First-principles data

rhombohedral SrBi$_2$O$_4$ (space group #166) / SevenNet-l3i5+D3(BJ) (machine-learned potential) / volume 19.1 Å³ per atom
theta-tantalum mononitride (space group #187), (11$\bar{2}$0) slab, 7.3 Å thin film / DFT-PBEsol / surface energy 3.45 J/m²
rhombohedral rubidium hexafluorobismuthate (space group #148), (11$\bar{2}$0) slab, 7.8 Å thin film / HISS / ionization potential 12.39 eV
orthorhombic barium metaniobate (space group #55), Ge substitutional on O (site 3 of 3), Ge doping level: 4.17% / hybrid DFT (HSE06) / computed widest gap near the Fermi level 2.333 eV / computed gap between filled and empty levels 1.315 eV [observed: undoped BaNb2O6 (C2221): band gap 3.77 eV (powder, diffuse reflectance)]
Si4C3Ge (space group Pmc21), neutral Ge vacancy, 32-atom cell / DFT-PBEsol / computed widest gap near the Fermi level 0.381 eV / computed gap between filled and empty levels 0.000 eV
Sc3Pd2Zn, (110) film, about 9 Å thick, with Cu for the outermost Pd / hybrid DFT (HSE06) / work function 3.61 eV
tetragonal K$_2$MoOF$_5$ (space group #107) / hybrid DFT (HSE06) / net magnetic moment 0.11 μB per atom
rhombohedral LiCrCoIO$_6$ (space group #146) / DFT-PBEsol / volume 10.0 Å³ per atom
monoclinic W$_2$Mo$_2$Co (space group #8), (010) slab, 6.3 Å thin film / DFT (r2SCAN) / surface energy 3.26 J/m²
tetragonal Mg$_2$In$_9$Ga (space group #123), neutral Mg self-interstitial, 24 atoms per supercell / DFT (r2SCAN) / largest shift of a host atom 2.017 Å
Ge2N2O (space group Cm), Zn substituting for Ge, 1 in 12 / DD-r2SCANH / computed gap between filled and empty levels 2.959 eV / net spin moment of the cell 2 μB / largest spin moment on one atom 0.722 μB
tetragonal Ca$_2$Ru$_2$O$_7$ (space group #141), Cl substitutional on O (next to 4 Ca), substitution level 1/28 / DFT-PBEsol / density of states within about 0.4 eV of the Fermi level 0.533 states/eV per atom